{"formula": "KCdCl3", "sg": "Pnma", "experiment": "refractive index = 1.7 (powder, at 589 nm, least principal value, grain immersion in white light)", "xc": "r2SCAN and r2SCAN+rVV10", "electronic dielectric constant": 3.00, "ionic part of the relative permittivity": 4.07, "n": 1.73, "refractive index anisotropy (Δn)": 0.045, "below-bandgap Fresnel reflectance": 0.072, "αe [Å³ per formula unit]": 12.0}
{"formula": "LaCo13", "sg": "Fm-3c", "xc": "GGA-PBEsol", "ħω_p (majority spin) [eV]": 2.7, "majority-spin electronic density of states N_↑(EF) [per eV per atom]": 0.19, "λep for majority-spin carriers": 0.11, "majority-spin transport electron-phonon coupling constant": 0.12, "plasma frequency of the minority-spin carriers [eV]": 1.5, "minority-spin electronic density of states N_↓(EF) [per eV per atom]": 1.10}
{"formula": "Ba3In2O5Te", "sg": "No. 123", "case": "hole carriers", "xc": "HSE06+SOC", "Seebeck coefficient at 900 K and a carrier concentration of 1e+18 cm⁻³ [uV/K]": -126, "Seebeck coefficient at 900 K and a carrier concentration of 1e+19 cm⁻³ [uV/K]": 209, "Seebeck coefficient at 900 K and a carrier concentration of 1e+20 cm⁻³ [uV/K]": 265, "Seebeck coefficient at 900 K and a carrier concentration of 1e+21 cm⁻³ [uV/K]": 127}
{"formula": "K2B2S7", "sg": "No. 15", "xc": "r2SCAN meta-GGA", "E_form [eV atom⁻¹]": -0.8}